Calculations on LaNaSe2 in #164 with B3LYP yield a calculated band gap of 3.37 eV.
Calculations on NbYO4 in #13 (uniaxially strained by -2.4% along [100]) with HSE yield a calculated band gap of 5.07 eV. Measurements on unstrained NbYO4 (monoclinic fergusonite, C2/c) find a band gap of 4.55 eV (powder, UV-vis diffuse reflectance).
With mTASK, we obtain for MgHg3S2Se2 in Fmm2 a calculated band gap of 1.31 eV.
Calculations on ZnCu2Mn2Hf in #44 with HSE yield a calculated band gap of 0.00 eV.